Calculated properties

We ran r2SCAN+rVV10 on Ca3AsN (Pm-3m) and found that its bulk modulus is 68 GPa. When Mo3O8Zn2 (P6_3mc, hexagonal) is calculated with r2SCAN+U, the bulk modulus is 191 GPa. We ran r2SCAN on NaSbTeO6 (Imma) and found that its bulk modulus is 126 GPa. We ran r2SCAN+rVV10 on BaF6Sn (R-3m, rhombohedral) and found that its bulk modulus is 62 GPa. When NdTh (R-3m, rhombohedral) is calculated with r2SCAN, the bulk modulus is 44 GPa. We ran r2SCAN on Mo3CoB3 (Cmcm) and found that its bulk modulus is 328 GPa. When S3Zr (P2_1/m, monoclinic) is calculated with r2SCAN+U+rVV10, the bulk modulus is 43 GPa. When Au2I3Br (P-1) is calculated with r2SCAN+rVV10, the bulk modulus is 14 GPa. When In2Mn2O7 (Fd-3m, cubic) is calculated with r2SCAN, the bulk modulus is 224 GPa. Measurements on In2Mn2O7 (Fd-3m) find a bulk modulus of 240 GPa (powder, high-pressure X-ray diffraction). When Zr2Ti3Ge4 (Pnma) is calculated with r2SCAN, the bulk modulus is 141 GPa. We ran r2SCAN on Ca3O7Si2 (P2_1/c, monoclinic) and found that its bulk modulus is 93 GPa. When SrMnF5 (C2/c) is calculated with r2SCAN+U, the bulk modulus is 66 GPa. We ran r2SCAN+rVV10 on La3SiSb (Cmmm) and found that its bulk modulus is 57 GPa. We ran r2SCAN on Al2P4Sr3 (C2/c, monoclinic) and found that its bulk modulus is 56 GPa. When B82-AlZr2 (P6_3/mmc, hexagonal) is calculated with r2SCAN, the bulk modulus is 108 GPa. When CuNi9V2 (P4/mmm, tetragonal) is calculated with r2SCAN, the bulk modulus is 229 GPa.